Computed values

r2SCAN gives Hf3ZrTa4Nb4 [Cm] a mean bond length at the Hf site for 14-fold coordination of 3.108 Å and a mean bond length at the Zr site for 14-fold coordination of 3.122 Å. HSE06 predicts that the (001) face of SrY₂F₈ [C2] (5.1 Å slab) has an ionisation energy of 9.73 eV. rVV10 predicts that Nb2Mo2O11 [R-3m] has a min. optical phonon freq. at Γ (imag. as negative) of -27.94 1/cm. r²SCAN+rVV10 gives the (110) face of Sc₃Ni₂Ga [P4/mmm] (11.2 Å slab) a vacuum work function of 3.73 eV. mBEEF predicts that the neutral point defect v_Pd (next to 2 Al and 10 Pd) in Pd₇Al [Fm3̄m] (Al-rich case, periodic cell with 32 atoms) (remark: doubtful: it includes the strain energy of another functional's geometry) has a defect formation energy of 0.91 eV. HSE06 gives P substituting for N in ScZr4N4 [I4/m] (1 in 16) a substitutional energy of 2.47 eV. SevenNet-l3i5 (machine-learned potential) gives CaTaNbRu3 [I4/mmm] a Hill shear modulus of 42.52 GPa, an E_VRH of 115.1 GPa, a maximum phonon frequency at Γ (simulation cell) of 229.0 1/cm, a ΔH_mix relative to CaNb₂Ru₃ (P4/mmm) and CaTa₂Ru₃ (P4/mmm) of -4.825 meV atom⁻¹, a Poisson's ratio (Voigt–Reuss–Hill average) of 0.353 and a longitudinal wave speed c_L in a polycrystal of 4.363 km/s. LDA predicts that the (001) face of PtGeSb [P2₁/c] (8.8 Å slab) has a vacuum work function of 4.83 eV. vdW-DF-cx predicts that the (10-10) surface of Mg4NiAu2 [R-3m] (6.4 Å film) has a vacuum work function of 3.30 eV. r2SCAN gives the (100) face of SrGaN [P4/nmm] (7.5 Å slab) a mean distance to the closest neighbouring atom of 2.034 Å, a film thickness t from the outermost nuclear positions of 5.914 Å and a shortest interatomic distance of 1.795 Å. HISS predicts that the (110) face of zinc metatitanate [Cmc2₁] (11.8 Å slab) (remark: doubtful: it includes the strain energy of another functional's geometry) has a surface energy γ of 1.16 J/m2. HSE06 predicts that the point defect Sn_Al in L12 uranium trialuminide (1-in-24 replacement) (remark: not the ground state) has a N(E) within ~0.4 eV of E_F of 0.386 states/eV per atom, a spin polarization near E_F of 10.55 % and a maximum site-projected spin moment of 2.415 Bohr magnetons. LDA+U gives Ba3EuH4Cl4 [I4mm] a net spin moment of 0.58 Bohr magnetons per atom. MACE-MPA-0 (machine-learned potential) gives the (001) face of Zr₆N₂O [Pnnm] (14.6 Å slab) a surface energy γ of 1.98 J/m2. PBEsol gives ZrTi₃Co₄Ge₄ [Pm] a formation enthalpy of -0.70 eV/atom. PBEsol predicts that the (112̄0) face of MgZr₃Rh₄ [R3̄m] (6.8 Å slab) has a calculated bandgap energy of 0.00 eV. r²SCAN+D3(BJ) gives Ta2W3S8Se2 [Cm] a N(E) within ~0.4 eV of E_F of 0.219 states/eV per atom. PBEsol predicts that MgGaAlSeS₂Te [P1] has a transverse acoustic velocity v_T in polycrystalline form of 2.252 km/s and a Debye temperature (elastic) of 255.7 K. HSE06 predicts that the point defect Ga_Si in GdRu₂Si₂ [I4/mmm] (x_Ga = 25%) has a N(E) within ~0.4 eV of E_F of 0.315 states/eV per atom, a spin polarization near E_F of 12.15 %, a total magnetic moment per cell of 14.79 Bohr magnetons and a maximum site-projected spin moment of 7.208 Bohr magnetons. r2SCAN predicts that the (101̄1) face of Sn₄SbP₂ [R3̄m] (10.5 Å slab) has a N(E) within ~0.2 eV of E_F of 0.365 states/eV per atom. HSE06 predicts that the (100) face of La₂Ni₃Si₂ [C2/m] (9.5 Å slab) has a N(E) within ~0.2 eV of E_F of 0.487 states/eV per atom. BEEF-vdW gives C substituting for Se (site 1 of 2) in GaSe [P-6m2] (1 in 16) a calculated max. energy gap near E_F of 0.485 eV and a calculated HOMO-LUMO gap of 0.234 eV. Measurements on undoped GaSe (P-6m2) find a band gap of 2.0 eV (300 K). mBEEF predicts that a 2D form of silicon ditelluride has an ionisation energy of 5.68 eV. HSE12s predicts that the (101) face of Nb₄VGe₃ [I4/mcm] (11.2 Å slab) (remark: doubtful: it includes the strain energy of another functional's geometry) has a surface energy γ of 2.18 J/m2. BEEF-vdW gives LaNb₂Ni₉ [C2/m] a N(E) within ~0.4 eV of E_F of 1.148 states/eV per atom. PBEsol predicts that the neutral point defect Hᵢ in Cs₂LaLuS₄ [P3̄m1] (32-atom supercell, referenced to the pure elements) (remark: doubtful: the cell isn't fully relaxed) has a defect formation energy of 1.48 eV. HSE06 predicts that ScTi₂VO₆ [R3] (remark: doubtful) has a maximum site-projected spin moment of 2.441 Bohr magnetons. HSE06 predicts that a neutral O interstitial in CrZnSF5 [P1] (32-atom cell) has a calculated max. energy gap near E_F of 2.307 eV, a calculated HOMO-LUMO gap of 2.307 eV, a total magnetic moment per cell of 12 Bohr magnetons and a maximum site-projected spin moment of 2.572 Bohr magnetons. LAK predicts that KCd4As3 [R-3m] has a N(E) within ~0.4 eV of E_F of 0.046 states/eV per atom. TM gives Ba₂Cd₂Sb₃ [C2/m] a calculated HOMO-LUMO gap of 0.104 eV. PBEsol predicts that CaY4Rh5 [P4/mmm] has an average volume per atom of 19.3 Å³ per atom. PET-MAD-S 1.6 (machine-learned potential) gives Pb substituting for In (site 2 of 2) in In2GaP3 [P21] (1 in 8) a substitutional energy of 1.39 eV.